First-principles data

| formula | space group | system | experimental value | method | volume [Å3/atom] |
|---|---|---|---|---|---|
| monoclinic V₂TiWO₈ | P2/m | at 2 gigapascals | - | PET-OMat-S (machine-learned potential) | 11.0 |
| trigonal Ge₅Si₂C | P3m1 | uniaxial [112̄0] strain of +1.5% | - | GFN1-xTB (tight binding) | 21.0 |
| monoclinic Al₃Ga₂InP₆ | Pm | ε_biax = +1% in the (010) plane | - | PET-OMat-S (machine-learned potential) | 22.0 |
| polar orthorhombic hafnium oxide | Pca2₁ | uniaxial [100] strain of +2% | unstrained HfO2 (P21/c): volume = 11.53 Å³/atom (diffraction) | DFT-PBEsol | 11.1 |
| WMoN2 | P-3m1 | - | - | DFT-PBEsol | 9.8 |
| tetragonal Ti₂Li₄SiGeO₁₀ | P4̄m2 | - | - | DFT-PBE | 10.8 |
| rhombohedral AlAuSTe | R3m | - | - | DFT-PBE | 27.1 |
| tetragonal copper gallium oxide (CuGaO₂) | I4mm | - | CuGaO2 (R-3m): volume = 11.32 Å³/atom (diffraction) | PBE+D3(BJ) | 13.0 |